| Crystal | Space group | System | Method | Remark | Result | measured |
|---|---|---|---|---|---|---|
| LiPS | P2<sub>1</sub>/m | - | DFT (r2SCAN) | doubtful | lattice constant a 4.585 Å | - |
| AlB<sub>2</sub>N<sub>3</sub> | I-4m2 | pressure: 3 GPa | DFT (r2SCAN) | - | lattice constant a 2.703 Å; lattice constant c 11.86 Å; ρ<sub>calc</sub> 3.473 g/cm3; mean nearest-neighbor separation 1.643 Å; min. N–1NN distance 1.607 Å; first-shell N bond distance (max.) 1.615 Å | - |
| PbAg<sub>2</sub>O<sub>2</sub> | C2/c | under biaxial strain of -2.4% in the (010) plane | DFT (r2SCAN) | - | lattice constant a 8.460 Å; unit-cell edge length b 9.231 Å; lattice constant c 5.939 Å; ρ<sub>calc</sub> 8.660 g/cm3; mean nearest-neighbor separation 2.109 Å; min. Ag–1NN distance 2.074 Å | PbAg2O2 (C2/c): b = 8.704 Å (crystal structure refinement, on the paper's own axes) |
| AlGa<sub>2</sub>PAs<sub>2</sub> | P3m1 | - | DFT (r2SCAN) | - | lattice constant a 3.960 Å; lattice constant c 9.704 Å; ρ<sub>calc</sub> 4.376 g/cm3; mean nearest-neighbor separation 2.410 Å | - |
| TaCa<sub>3</sub>N<sub>3</sub> | Cmcm | - | DFT (r2SCAN) | - | lattice constant a 8.743 Å; unit-cell edge length b 10.64 Å; lattice constant c 5.138 Å; ρ<sub>calc</sub> 4.771 g/cm3; mean nearest-neighbor separation 2.158 Å | - |
| Al<sub>2</sub>InSc<sub>2</sub>N<sub>5</sub> | R-3m | under biaxial strain of -1.2% in the (0001) plane | DFT (r2SCAN) | - | lattice constant a 3.048 Å; lattice constant c 38.06 Å; ρ<sub>calc</sub> 5.347 g/cm3; mean nearest-neighbor separation 2.139 Å; min. In–1NN distance 2.282 Å; first-shell In bond distance (max.) 2.282 Å | - |
| TaNb4Mo | Cmmm | +1% uniaxial strain along [100] | DFT (r2SCAN) | - | lattice constant a 3.298 Å; unit-cell edge length b 13.79 Å; lattice constant c 4.646 Å; ρ<sub>calc</sub> 10.20 g/cm3; mean nearest-neighbor separation 2.785 Å; min. Nb–1NN distance 2.759 Å | - |
| ordered Ga<sub>0.75</sub>Al<sub>0.25</sub>N | I-42m | under biaxial strain of -1.2% in the (001) plane | DFT (r2SCAN) | - | lattice constant a 4.418 Å; lattice constant c 9.052 Å; ρ<sub>calc</sub> 5.492 g/cm3; mean nearest-neighbor separation 1.905 Å; min. N–1NN distance 1.880 Å; first-shell N bond distance (max.) 1.948 Å | - |
| β-HfMo2O8 | C2/c | +3% uniaxial strain along [100] | hybrid DFT (HSE06) | - | lattice constant a 11.67 Å; unit-cell edge length b 7.849 Å; lattice constant c 7.468 Å; ρ<sub>calc</sub> 5.781 g/cm3; mean nearest-neighbor separation 1.816 Å; min. Mo–1NN distance 1.663 Å | HfMo2O8 (C2/c): a = 11.414, b = 7.91, c = 7.439 Å (powder X-ray diffraction, on the paper's own axes) |
| Al<sub>2</sub>In<sub>3</sub>P<sub>3</sub>As<sub>2</sub> | Imm2 | under biaxial strain of -1% in the (001) plane | hybrid DFT (HSE06) | - | lattice constant a 4.057 Å; unit-cell edge length b 4.067 Å; lattice constant c 29.39 Å; ρ<sub>calc</sub> 4.390 g/cm3; mean nearest-neighbor separation 2.483 Å; min. P–1NN distance 2.400 Å | - |
| Ba2AgP | R3m | - | DFT (r2SCAN) | - | lattice constant a 4.667 Å; lattice constant c 24.54 Å; ρ<sub>calc</sub> 4.449 g/cm3; mean nearest-neighbor separation 3.280 Å | - |
| AlB<sub>2</sub> | P6/mmm | - | DFT (r2SCAN) | - | lattice constant a 2.994 Å; lattice constant c 3.261 Å; ρ<sub>calc</sub> 3.187 g/cm3; mean nearest-neighbor separation 1.945 Å; min. B–1NN distance 1.729 Å; first-shell B bond distance (max.) 1.729 Å | a = 3.009, c = 3.262 Å (AlB2 type), density 3.19 g/cm³ (298 K) |
| B<sub>2</sub>NP | P-4m2 | pressure: 2 GPa | DFT (r2SCAN) | - | lattice constant a 2.894 Å; lattice constant c 4.125 Å; ρ<sub>calc</sub> 3.202 g/cm3; mean nearest-neighbor separation 1.732 Å; min. B–1NN distance 1.683 Å; first-shell B bond distance (max.) 1.882 Å | - |
| GaRuMg | Pmmm | - | DFT (r2SCAN) | - | lattice constant a 2.950 Å; unit-cell edge length b 4.024 Å; lattice constant c 4.563 Å; ρ<sub>calc</sub> 5.982 g/cm3; mean nearest-neighbor separation 2.569 Å; min. Ru–1NN distance 2.495 Å | - |
| Pd3Mg | R-3m | - | DFT (r2SCAN) | - | lattice constant a 5.566 Å; lattice constant c 6.793 Å; ρ<sub>calc</sub> 9.390 g/cm3; mean nearest-neighbor separation 2.777 Å; average distance d<sub>avg</sub> from Mg to the 12 nearest atoms 2.780 Å | - |
| BiScO<sub>3</sub> | Cc | under biaxial strain of +1.5% in the (001) plane | DFT-PBEsol | - | lattice constant a 9.974 Å; unit-cell edge length b 5.869 Å; lattice constant c 9.948 Å; ρ<sub>calc</sub> 7.292 g/cm3; mean nearest-neighbor separation 2.106 Å; min. Bi–1NN distance 2.181 Å | - |
| AuLi<sub>3</sub> | Fm-3m | - | DFT (r2SCAN) | - | lattice constant a 6.256 Å; ρ<sub>calc</sub> 5.907 g/cm3; mean nearest-neighbor separation 2.709 Å | a = 6.302 Å (Fe3Al type (D0_3)) |
| MoVGe<sub>4</sub> | C2/m | - | DFT (r2SCAN) | - | lattice constant a 8.827 Å; unit-cell edge length b 3.292 Å; lattice constant c 6.570 Å; ρ<sub>calc</sub> 8.197 g/cm3; mean nearest-neighbor separation 2.654 Å; lattice parameter β (conventional cell) 111.8 deg | - |
| chalcopyrite BeGeN<sub>2</sub> | - | - | DFT (r2SCAN) | - | lattice constant a 4.182 Å; lattice constant c 8.439 Å; ρ<sub>calc</sub> 4.934 g/cm3; mean nearest-neighbor separation 1.796 Å | - |
| Al<sub>4</sub>Pt<sub>3</sub>Co | R3 | pressure: 4.5 GPa | DFT (r2SCAN) | - | lattice constant a 6.770 Å; lattice constant c 8.234 Å; ρ<sub>calc</sub> 11.46 g/cm3; mean nearest-neighbor separation 2.474 Å; min. Pt–1NN distance 2.488 Å; first-shell Pt bond distance (max.) 2.971 Å | - |
| Mo<sub>2</sub>Si | I4/mcm | - | DFT (r2SCAN) | - | lattice constant a 5.933 Å; lattice constant c 4.918 Å; ρ<sub>calc</sub> 8.440 g/cm3; mean nearest-neighbor separation 2.521 Å; min. Mo–1NN distance 2.552 Å; first-shell Mo bond distance (max.) 3.162 Å | - |
| 1:2 ordered perovskite Ta<sub>2</sub>CaBa<sub>3</sub>O<sub>9</sub> | - | - | DFT (r2SCAN) | - | lattice constant a 5.908 Å; lattice constant c 7.298 Å; ρ<sub>calc</sub> 7.212 g/cm3; mean nearest-neighbor separation 2.182 Å; average distance d<sub>avg</sub> from Ba to the 12 nearest atoms 2.966 Å | a = 5.903, c = 7.274 Å (powder, time-of-flight neutron diffraction) |
| ordered Mg<sub>0.5</sub>Zn<sub>0.5</sub>S | P3m1 | - | DFT (r2SCAN) | - | lattice constant a 3.906 Å; lattice constant c 6.377 Å; ρ<sub>calc</sub> 3.031 g/cm3; mean nearest-neighbor separation 2.363 Å; min. Zn–1NN distance 2.336 Å; first-shell Zn bond distance (max.) 2.375 Å | - |
| GaIn<sub>3</sub>ScN<sub>5</sub> | R3m | under biaxial strain of -0.75% in the (0001) plane | hybrid DFT (HSE06) | - | lattice constant a 3.417 Å; lattice constant c 42.34 Å; ρ<sub>calc</sub> 6.157 g/cm3; mean nearest-neighbor separation 2.066 Å; min. In–1NN distance 2.123 Å; first-shell In bond distance (max.) 2.170 Å | - |